At the r²SCAN level, Mg4W13Ru12 (I-43m) (no spin) shows a V/N of 15.3 Å3/atom.
At the r²SCAN+rVV10 level, tetragonal KGa<sub>3</sub>F<sub>8</sub> (P4/nmm) shows a V/N of 13.6 Å3/atom.
According to r²SCAN+rVV10, rhombohedral Ba<sub>2</sub>Nd<sub>2</sub>Bi<sub>3</sub> (R-3m) has a V/N of 42.6 Å3/atom.
At the r²SCAN level, ZnGa2SiAs4 (I-42m) shows a V/N of 22.1 Å3/atom.
At the r²SCAN+U level, tetragonal Ni<sub>2</sub>Np<sub>7</sub>O<sub>16</sub> (I4<sub>1</sub>/amd) shows a V/N of 12.8 Å3/atom.
When BaCrO4 (Pnma) is measured, the volume is 15.38 Å³/atom (diffraction). At the r²SCAN+U level, orthorhombic BaCrO<sub>4</sub> (Pnma) shows a V/N of 15.4 Å3/atom.
At the r²SCAN level, orthorhombic BaMg<sub>2</sub>N<sub>2</sub> (Pnma) shows a V/N of 15.1 Å3/atom.
According to r²SCAN+rVV10, tetragonal Ca<sub>2</sub>HgN<sub>2</sub> (I4/mmm) has a V/N of 16.9 Å3/atom.